Simulation summary

B2 nickel monoaluminide / HSEsol / volume: 12 Å³/atom; vs measured: volume = 11.96 Å³/atom (diffraction)
RbAuCl4 in C2/c / PBEsol / volume: 29 Å³/atom; vs measured: volume = 29.33 Å³/atom (diffraction)
sodium sulphite in #147 / PET-OMATPES (a learned potential that was trained on r2SCAN), at its own relaxed structure and not DFT's / volume: 13 Å³/atom; vs measured: volume = 13.10 Å³/atom (diffraction)
InBr in Cmcm / vdW-DF3-opt2 / volume: 32 Å³/atom; vs measured: volume = 32.67 Å³/atom (diffraction)
strontium chromate in #14 / r2SCANh / volume: 14 Å³/atom; vs measured: volume = 14.26 Å³/atom (diffraction)
dicobalt boride in #140 / HSE06+D3 / volume: 9 Å³/atom; vs measured: volume = 8.85 Å³/atom (diffraction)
RhHo in #221 / RPBE / volume: 20 Å³/atom; vs measured: volume = 19.26 Å³/atom (diffraction)
olivine ZnTm2S4 / revTPSS / volume: 23 Å³/atom; vs measured: volume = 23.21 Å³/atom (diffraction)
merenskyite (palladium ditelluride) / PBE0 / volume: 25 Å³/atom; vs measured: volume = 23.90 Å³/atom (113 K, diffraction)
ferrite (iron) / optB88-vdW / volume: 11 Å³/atom; vs measured: volume = 11.76 Å³/atom (298 K, diffraction)
inverse spinel cobalt gallate in #74 / r2SCAN+rVV10 / volume: 10 Å³/atom
B2 TiOs in Pm-3m / r2SCAN+D4 / volume: 15 Å³/atom; vs measured: volume = 14.47 Å³/atom (diffraction)
InHfPd2 in #225 / revPBE+D3 / volume: 17 Å³/atom
K4Si23 in Pm-3n / LDA / volume: 20 Å³/atom; vs measured: volume = 20.24 Å³/atom (diffraction)
phosphoric acid in #14 / r2SCAN0 / volume: 10 Å³/atom; vs measured: volume = 9.12 Å³/atom (295 K, diffraction)
cobalt(II) carbonate in #167 / rVV10 / volume: 10 Å³/atom; vs measured: volume = 9.39 Å³/atom (diffraction)